Simulation summary

MnIrCl6 (C2), sheet, 2 layers
functional: r²SCAN+rVV10
largest spin moment on one atom: 4.027 μB

Sr2CuF8 (C2/m)
functional: AM05+U
largest spin moment on one atom: 0.671 μB

Sr2MnSi2O7 melilite
functional: r²SCAN+rVV10
largest spin moment on one atom: 4.200 μB

Na2HSI (P2_1/m), P_S, substitution level 1/8
functional: HSE
remark: doubtful: differences from other cells or methods may come from unequal k-meshes, smearings or other settings
largest spin moment on one atom: 0.112 μB

Ga2AlPAs2 (P3m1), neutral Ga vacancy (site 1 of 4), 48-atom cell
functional: r²SCAN
largest spin moment on one atom: 0.357 μB

Cu2NiSnO4 (P2/m)
functional: revTPSS
largest spin moment on one atom: 1.577 μB

Gd2ZnO4 (C2/m)
functional: GGA-PBEsol
largest spin moment on one atom: 6.847 μB

double perovskite Ca2CoTeO6, (010) face, film thickness 11.2 Å
functional: WC
largest spin moment on one atom: 2.775 μB

FeSeO4 (Pmn21), (100) surface, 11.9 Å film
functional: HSE12
remark: not the ground state; doubtful: the cell isn't fully relaxed
largest spin moment on one atom: 3.603 μB

Ba2LaFeO6 (Fm-3m)
functional: r²SCAN
remark: not the ground state
largest spin moment on one atom: 2.561 μB

CrPSe4 (P-1)
functional: rVV10
largest spin moment on one atom: 2.895 μB

Sr3Ca3As4P2 (P-62m), Ge_P, substitution level 1/6
functional: HSE
largest spin moment on one atom: 0.164 μB

VAl4O7 (Cmcm)
functional: r²SCAN
largest spin moment on one atom: 2.405 μB

copper(II) tetracyanoborate (C2/m)
functional: PBEsol+D3
largest spin moment on one atom: 0.655 μB

α-nickel molybdate
functional: PBEsol+U
largest spin moment on one atom: 1.691 μB
experiment: ordered moment = 1.45 μB (for Ni, 1.5 K, neutron powder diffraction)

FeCuSbAsO6 (R3)
functional: HSE
remark: doubtful: the cells may be in different spin or electronic states, so their differences needn't come from the stated change
largest spin moment on one atom: 3.573 μB

DySI (Pmmn), nanosheet, 2L
functional: DFT-LDA
remark: not the ground state
largest spin moment on one atom: 5.031 μB

copper niobate (P-1)
functional: HSE
remark: not the ground state
largest spin moment on one atom: 0.774 μB

UIr2Ge2 (P4/nmm), (100) face, film thickness 6.2 Å
functional: DFT-LDA
remark: not the ground state; doubtful: the result may have an error that comes from the set-up or the analysis
largest spin moment on one atom: 1.949 μB

Ba3NiO4 (R-3c)
functional: r²SCAN
largest spin moment on one atom: 1.373 μB

CaMnF6 (C2/m), (010) face, film thickness 8.6 Å
functional: r²SCAN+rVV10
remark: doubtful: the result may have an error that comes from the set-up or the analysis
largest spin moment on one atom: 2.548 μB

germanium carbide (P2/m), V_C^0 (site 2 of 2), 32 atoms per supercell
functional: r²SCAN+D3(BJ)
largest spin moment on one atom: 0.045 μB

cesium sodium iron chloride double perovskite, (110) face, film thickness 14.5 Å
functional: GGA-PBEsol
largest spin moment on one atom: 3.889 μB

BN (F-43m), Mn substituting for B, 1 in 27
functional: r²SCAN
remark: doubtful: differences from other cells or methods may come from unequal k-meshes, smearings or other settings
largest spin moment on one atom: 3.062 μB

NiV2F12 (P-1), sheet, 2 layers
functional: HISS
largest spin moment on one atom: 1.812 μB

LaYO2 (R-3m), Ti_Y, substitution level 1/7
functional: GGA-PBEsol
remark: doubtful: the result may have an error that comes from the set-up or the analysis
largest spin moment on one atom: 0.494 μB

Cs4RhO4 (C2/m), (010) face, film thickness 13.2 Å
functional: HSE
largest spin moment on one atom: 1.513 μB

gadolinium oxytelluride (I4/mmm), (101) face, film thickness 3.7 Å
functional: PBEsol+SOC
largest spin moment on one atom: 6.722 μB
largest orbital moment on one atom, in size: 0.025 μB

SrNiF4, (010)-oriented film, film thickness ~7 Å, plane indexed on the ordered lattice, Br replacing the outermost F atoms
functional: vdW-DF-cx
largest spin moment on one atom: 1.604 μB

Ca2MnI6 (P-31m), nanosheet, 2L
functional: HSE
largest spin moment on one atom: 4.554 μB

CrPO5 (Cc)
functional: r²SCAN+rVV10
largest spin moment on one atom: 0.886 μB

YMoO3 (Pnma), (100) face, film thickness 5.9 Å
functional: r²SCAN
remark: not the ground state; doubtful: the cell's symmetry or starting geometry may have kept it from a lower structure
largest spin moment on one atom: 0.529 μB